Calculated properties

Crystal  Symmetry  System  measured  Functional  Remark  Result
vacancy-ordered double perovskite Rb2SnCl6  Fm-3m  neutral Cl-on-Sn antisite, 36-atom cell, from the pure elements  -  SevenNet-0 (machine-learned potential)  doubtful  defect formation enthalpy ΔH_f 6.5 eV
Ge1 O4 Ti1  Cmmm, orthorhombic  neutral vacant O site (VO) (next to 2 Ge and 1 Ti), supercell size: 24 atoms, reference: pure elements  -  DFT-PBE  -  defect formation enthalpy ΔH_f 4.0 eV
B1 P1  P63/mmc, hexagonal  2D sheet, layer count 1  B1 P1 (F-43m): smallest direct gap 4.25 eV (film, photo- and electroreflectance)  DFT-HSE06  -  calculated min. direct gap 1.360 eV
ordered BiSb2Te2.5Se0.5  P3m1, trigonal  -  -  HSE06+D3(BJ)  doubtful: it includes the strain energy of another functional's geometry  formation energy referenced to the P3m1 phases of Bi6Te5Se and Sb6Te5Se 10.13 meV/atom
Sc2InN3  P-3m1  Hg substituting for In, under +3% of biaxial strain in the (0001) plane ({111} on the underlying cubic axes), 1 in 4  -  PET-OMat-S (machine-learned potential)  -  energy of substitution 3.1 eV
Ge2 Ir1 Ni1 Pd2  P-4m2, tetragonal  -  -  PET-OMat-S (machine-learned potential)  -  formation energy -0.4 eV/atom
Cu2 In1 O4 Sc1  P-3m1, trigonal  -  -  DFT (LDA)  doubtful  m_h* (harmonic average over directions) 1.308 m₀
PdPtTe2S2  -  sheet  -  DFT-r2SCAN  -  ionization potential (IP) 5.1 eV
ordered Al0.375Ga0.625Te0.25Se0.25S0.5  P1, triclinic  -  -  DFT-r2SCAN  doubtful: it includes the strain energy of another functional's geometry  formation energy referenced to the Pm phases of Al4TeSeS2 and Ga4TeSeS2 -24.36 meV/atom
PrHg2  P6/mmm  -  -  DFT-PBE  not the ground state  formation energy -0.5 eV/atom
Pb3 S1 Se2 Sn1 Te1  Pmmm, orthorhombic  -  -  DFT-PBEsol  -  unit-cell edge length a 4.291 Å; b lattice parameter 6.112 Å; cell parameter along the c axis 8.600 Å
wurtzite GaP  -  -  GaP (sphalerite, F-43m): formation enthalpy -0.54 eV/atom (298 K, from cell with black phosphorus, emf)  PET-OMat-S (machine-learned potential)  -  formation energy -0.4 eV/atom
Bi1 Li2 Nb1 O6  R-3, rhombohedral  -  -  DFT-PBE  -  calculated band gap E_g 1.3 eV
H3 K1 V1  Pm-3m, cubic  Mo on the vanadium site (Mo_{V}), substituted fraction x = 1/8  -  RPBE  -  total spin magnetic moment of the cell 1 μ_B; largest on-site spin moment 2.596 μ_B
InGaAl4N6  Cm  -  -  DFT-r2SCAN  doubtful  m_h* (harmonic average over directions) 0.919 m₀
P1 Ru1 Sc1  P-62m, hexagonal  neutral vacant Ru site (VRu), 27 atoms per supercell  -  DFT-PBE  -  mean outward relaxation of the nearest neighbours around the defect -0.014 Å; largest atomic shift in the host crystal 0.069 Å
ordered Hg0.2Zn0.8Se0.1S0.5Te0.4  R3m, rhombohedral  -  -  PET-OMAD-S (machine-learned potential)  -  second-order elastic constant C44 19.86 GPa; highest phonon frequency at q = 0 for the cell used in the calculation 328.1 1/cm
ordered Al0.2In0.8As0.6Sb0.4  Cm, monoclinic  -  -  DFT-PBEsol  -  formation energy referenced to the Cm phases of In5As3Sb2 and Al5As3Sb2 5.438 meV/atom
B2 RuTi  Pm-3m  (110) surface, 13.1 Å film  -  DFT-PBE  -  density of states within about 0.2 eV of the Fermi energy 0.639 states/eV per atom
CdI2-type PtSe2  -  2D sheet, layer count 1  -  PBE+D3(BJ)  -  EA 4.3 eV
Al2 Ba1 Te4  I422, tetragonal  (100) surface, thickness t = 12.7 Å  -  rev-vdW-DF2  -  EA 3.7 eV
Rh1 Ru3  P-6m2, hexagonal  -  -  DFT-PBE  -  density of states within about 0.4 eV of the Fermi energy 0.902 states/eV per atom
MnZnS2  Cm  neutral Zn interstitial, 32-atom cell, from the pure elements  -  DFT-PBE  -  defect formation enthalpy ΔH_f 2.0 eV
Co2 Ge4 Ni1 Pd1  Pm, monoclinic  -  -  PET-OMat-S (machine-learned potential)  -  bulk elastic modulus 141 GPa
InPbAl4  P2/m  -  -  DFT-PBE  -  mean atomic volume 22 Å^3/atom
B1 Ga1 P2  P-4m2, tetragonal  -  -  DFT-PBEsol  -  arithmetic mean of the Voigt and Reuss shear moduli 84.03 GPa; Hill Young's modulus E_H 203.4 GPa; Hill-averaged Poisson ratio 0.211; longitudinal wave velocity of the polycrystalline aggregate 7.742 km/s; shear sound speed (polycrystalline) 4.688 km/s; Debye temperature derived from elastic moduli 619.1 K
SrCaC2H4O6Cl2  Cm, monoclinic  -  -  DFT-PBE  doubtful: it includes the strain energy of another functional's geometry  formation energy -1.7 eV/atom
Hf1 O2  P42/nmc, tetragonal  -  Hf1 O2 (monoclinic, P21/c): formation enthalpy -3.8457 eV/atom (298 K)  DFT-r2SCAN  doubtful: it includes the strain energy of another functional's geometry  formation energy -3.9 eV/atom
ordered GaTe0.5Se0.5  -  2D sheet  -  DFT-PBEsol  -  ΔE_mix vs. isostructural 2D GaTe and 2D GaSe 13.36 meV/atom
3R-WS2  -  2D sheet, 3 layers thick  -  rev-vdW-DF2  -  energy of cleavage 0.4 J m⁻²
ordered Hf0.25Zr0.5Ti0.25N  Pmm2, orthorhombic  Bi on the Zr site (BiZr) (site 2 of 2), 12.5% Bi doping  -  DFT (LDA)  -  density of states within about 0.4 eV of the Fermi energy 0.349 states/eV per atom
Au1 Pb4 Rh1  I422, tetragonal  -  -  DFT-PBEsol  -  mean atomic volume 23 Å^3/atom